Computed values

Formula & Symmetry & Case & measured & Functional & Remark & Result \\
\hline
inverse Heusler Mn$_2$CoSi & F$\bar{4}$3m, No. 216 & - & - & r²SCAN & doubtful & θ$_D$ from the mean sound velocity 589.3 K \\
L10 FeAu & - & - & - & EAM (force field) & - & mean atomic volume 14.2 A^3/atom \\
Sr2Cu2CdO2Se2 & I4/mmm & - & - & GGA-PBEsol & - & density 6.276 g/cm3; ⟨d$_{NN}$⟩ 2.420 Å; cell length a 4.261 Å; unit-cell parameter c 17.62 Å; mean distance between the cadmium site and the 4 closest atoms 2.131 Å \\
MgMoF$_6$ & P$\bar{3}$1c, No. 163 & under biaxial strain of -1.6% in the (0001) plane & - & HSE06 & - & ε$_⊥$ (normal to the (0001) plane) 0.653 % \\
Ir$_8$Ni$_3$ & C2/m, No. 12 & - & - & GGA-PBEsol & - & average DOS within approximately ±0.4 eV of the Fermi level 1.183 states/eV per atom \\
ordered KLiSe$_{0.5}$Te$_{0.5}$ & P4mm, No. 99 & - & - & HSE06 & - & mean atomic volume 27.2 A^3/atom \\
Hg$_2$PbSiAs$_4$ & I$\bar{4}$2m, No. 121 & - & - & PET-OMat-S (machine-learned potential) & - & B$_0$ 50 GPa \\
CrIr$_4$ & I4/m, No. 87 & - & - & GGA-PBEsol & - & average DOS within approximately ±0.2 eV of the Fermi level 0.934 states/eV per atom \\
FePtSe$_4$ & P2$_1$/c, No. 14 & at the lattice parameters of FeNiSe$_4$ & - & GGA-PBEsol & - & B$_0$ 187 GPa \\
TiNiAl & P6$_3$/mmc, No. 194 & - & - & PET-OMat-S (machine-learned potential) & - & mean atomic volume 13.9 A^3/atom \\
ZnInF6 & R-3 & +2.4% uniaxial strain along [0001] & - & MGGAC & - & theoretical energy band gap 0.00 eV \\
La2FeTiSe6 & Fm-3m, #225 & - & - & GGA-PBEsol & - & E$_{form}$ -1.11 eV atom⁻¹ \\
Zr$_2$Co$_2$Sn & P4/mbm, No. 127 & - & - & GGA-PBEsol & - & mean atomic volume 16.4 A^3/atom \\
Sr$_2$ScTaO$_6$ & P4/mmm, No. 123 & - & - & r²SCAN & doubtful & electron band mass 0.46 m₀ \\
Sc4O & Cmce & +3.6% shear strain between [001] and [010] & - & r²SCAN & - & average DOS within approximately ±0.2 eV of the Fermi level 1.565 states/eV per atom; strain energy 2.759 meV/atom; shear stress σ$_s$ 1.331 GPa \\
HfSiC$_2$ & Pmm2, No. 25 & - & - & r2SCAN+rVV10 & doubtful & average v$_F$ 6.126 10⁵ m/s \\
KMgBi & P4/nmm, No. 129 & - & - & PET-OMAD-S+D3(BJ) (machine-learned potential) & without LO-TO splitting & highest Γ-point phonon frequency 256 cm^-1 \\
RuCo$_3$Al$_4$ & P4/mmm, No. 123 & - & - & MACE-MPA-0 (machine-learned potential) & - & E$_{form}$ -0.62 eV atom⁻¹ \\
NaCaIrH6 & P4/nmm & +1.6% biaxial strain in the (001) plane & - & mBJ & - & theoretical energy band gap 4.08 eV \\
ferroelectric LiNbO3 & R3c & +6.75% shear strain between [0001] and [11-20] & unstrained LiNbO3 (R3c): smallest direct gap = 4.12 eV (optical absorption) & r²SCAN & - & theoretical lowest direct band-gap energy E$_{dir}$ 3.951 eV \\
W$_5$Al$_2$C$_3$ & R$\bar{3}$m, No. 166 & - & - & GGA-PBEsol & - & average DOS within approximately ±0.2 eV of the Fermi level 0.656 states/eV per atom \\
CH$_3$F$_2$NOS & P$\bar{1}$, No. 2 & under biaxial strain of -1% in the (100) plane & - & rVV10 & - & mean atomic volume 11.0 A^3/atom \\
TiTaSTe$_3$ & P3m1, No. 156 & - & - & HSE06 & - & theoretical energy band gap 0.00 eV \\
GaScO$_3$ & R3m, No. 160 & - & - & GGA-PBEsol & - & density 4.670 g/cm3; ⟨d$_{NN}$⟩ 2.025 Å; cell length a 3.300 Å; unit-cell parameter c 18.40 Å; mean distance between the scandium site and the 5 closest atoms 2.000 Å \\
Ti$_3$AuIn$_2$ & P4/mmm, No. 123 & (001) in-plane biaxial strain of +3%, no out-of-plane cell relaxation & - & rSCAN & - & average DOS within approximately ±0.2 eV of the Fermi level 0.910 states/eV per atom \\
Fe$_5$Ir & Amm2, No. 38 & shear strain of +0.75% between the [100] and [001] directions & - & optB86b-vdW & - & average DOS within approximately ±0.2 eV of the Fermi level 1.262 states/eV per atom \\
CoCuO$_4$ & Cmmm, No. 65 & - & - & revTPSS & doubtful: it includes the strain energy of another functional's geometry & E$_{form}$ -0.44 eV atom⁻¹ \\
Mg$_2$BeZn$_2$Te$_5$ & I$\bar{4}$m2, No. 119 & - & - & GGA-PBEsol & - & direction-averaged hole mass m$_h$ (harmonic mean) 0.316 m₀ \\
ordered Ti$_{0.8}$Zr$_{0.2}$S$_2$ & P$\bar{3}$m1, No. 164 & - & - & r2SCAN+D3(BJ) & - & E$_{form}$ -1.61 eV atom⁻¹ \\
MoCo$_7$ & P$\bar{6}$m2, No. 187 & - & - & HSEsol & - & theoretical energy band gap 0.00 eV \\
Hf7P3 & P63mc & - & - & r²SCAN & - & average DOS within approximately ±0.4 eV of the Fermi level 0.741 states/eV per atom \\
FeSbO4 & I41md & - & - & r2SCAN+rVV10 & - & total magnetic moment per atom 0.00 μB per atom \\